First-principles data

HfZrVN3 (I4mm)
functional: MACE-MPA-0 (machine-learned potential)
B0: 250 GPa

BaTiGa₄ (P6/mmm, #191)
functional: PET-OMat-S (machine-learned potential)
B0: 53 GPa

TaSiC2 (P3m1)
functional: PET-OMAD-S (machine-learned potential)
B0: 204 GPa

ZrSi₂C₃ (P6₃mc, #186)
functional: PET-MAD-S 1.6 (machine-learned potential)
B0: 173 GPa

PdNi₇ (C2/m, #12)
functional: PET-OMat-S (machine-learned potential)
B0: 199 GPa

ScAlO₃ (scandium aluminate) (R32, #155)
functional: SevenNet-l3i5+D3(BJ) (machine-learned potential)
B0: 204 GPa
lab value: ScAlO3 (Pnma): bulk modulus = 218 GPa (isothermal equation of state from diffraction to 5.2 GPa)

BaSnO3 (Pm-3m), on the lattice of BaPbO3
functional: MACE-MPA-0 (machine-learned potential)
B0: 64 GPa
lab value: unstrained BaSnO3 (Pm-3m): bulk modulus = 145.87 GPa (ceramic, 298 K, 95% dense, derived from measured E and G)

ordered AlP₀.₂₅As₀.₇₅ (Cm, #8)
functional: GFN1-xTB (tight binding)
B0: 68 GPa

CdGa₂SnSb₄ (Cm, #8)
functional: PET-OMAD-S (machine-learned potential)
B0: 42 GPa

ordered GaP₀.₅As₀.₅ (R3m, #160), on the lattice of In2PAs
functional: GFN1-xTB (tight binding)
B0: 28 GPa

Fe₃Co₂Pd (P3̄m1, #164)
functional: EAM (force field)
B0: 185 GPa

RhCo3 (Cmc21)
functional: SevenNet-0 (machine-learned potential)
B0: 169 GPa